First-principles data

According to DFT (r2SCAN), Ge3TeI2Br2 (C2) has a cell volume per atom of 33.5 Å³/atom.
According to vdW-DF3-opt2, NaLiS (P213) has a cell volume per atom of 20.2 Å³/atom.
At the r2SCAN+rVV10 level, LiCaAs (Pnma) shows a cell volume per atom of 20.2 Å³/atom.
According to r2SCAN+rVV10, HgGaAlSe₄ (I4̄) has a cell volume per atom of 25.2 Å³/atom.
At the hybrid DFT (HSE06) level, cubic perovskite BaThO₃ shows a cell volume per atom of 19.0 Å³/atom. In the lab, BaThO3 (Pm-3m) shows a volume of 17.98 Å³/atom (diffraction).
At the DFT (r2SCAN) level, NbZnGa₂ (I4/mmm) shows a cell volume per atom of 15.6 Å³/atom.
According to r2SCAN+rVV10, Li4CuCl5 (C2/c) has a cell volume per atom of 16.5 Å³/atom.
According to DFT (r2SCAN), Li₃MgPdAu₃ (R3̄m) has a cell volume per atom of 15.2 Å³/atom.
At the DFT (r2SCAN) level, CuTlGe2P4 (I-4) shows a cell volume per atom of 20.9 Å³/atom.
At the DFT (PBEsol) level, BaAc₂BeO₅ (I4/mcm) shows a cell volume per atom of 14.7 Å³/atom.
At the DFT (r2SCAN) level, Th5Sn3 (P63/mcm) shows a cell volume per atom of 31.3 Å³/atom. Experimentally, Th5Sn3 (P63/mcm) has a volume of 30.53 Å³/atom (diffraction).
According to DFT (r2SCAN), LiGa2Al3 (P4/mmm) has a cell volume per atom of 16.1 Å³/atom.